First-principles data

CaPd2P2 in I4/mmm
functional: GGA-PBE
lowest optical phonon at the zone centre (negative if imaginary): 70.75 cm⁻¹

MgZnO2 in P3m1, -3% biaxial strain in the (0001) plane
functional: HSE06@PBE
computed band gap: 3.60 eV
measured: Mg0.5Zn0.5O (alloy): band gap 4.5 eV (film)

VWN2 in Pmn21, +4.5% biaxial strain in the (001) plane
functional: PET-OMat-S (machine-learned potential)
volume: 11.8 Å³/atom

LiNi3Cu3Sn in Amm2, -2.4% biaxial strain in the (100) plane
functional: GGA-PBEsol
computed band gap: 0.00 eV

CoNiSi4 in R-3m, +1.5% uniaxial strain along [0001]
functional: GFN1-xTB (tight binding)
volume: 14.3 Å³/atom

GaTe, sheet, -1% biaxial strain in its plane
functional: LDA
hole mass (harmonic mean over directions): 2.224 m_e

Al1 Ga3 P2 Sb2 in Cm, no. 8
functional: rev-vdW-DF2
mean distance from the P site to its 4 nearest neighbours: 2.382 Å

TiAl3N4 in P-43m
functional: LDA
bulk modulus: 201 GPa

Co2 Fe3 Mn1 in P4/mmm, no. 123
functional: GGA-PBEsol
density of states within about 0.2 eV of the Fermi level: 0.888 states/eV per atom
largest spin moment on one atom: 2.754 μB

Cr2O2Se in I41md, at 4.5 GPa
functional: GGA-PBEsol
density of states within about 0.2 eV of the Fermi level: 0.470 states/eV per atom
spin polarisation near the Fermi level: 11.08 %
largest spin moment on one atom: 2.002 μB

Ca2 F8 Ge1 Sn1 in P4mm, no. 99, at 2 GPa
functional: LDA
volume: 12.6 Å³/atom

alpha-CuInSe2, at 4 GPa
functional: SevenNet-l3i5+D3(BJ) (machine-learned potential)
volume: 23.1 Å³/atom
measured: CuInSe2 (I-42d) at ambient pressure: volume 24.30 Å³/atom (293 K, diffraction)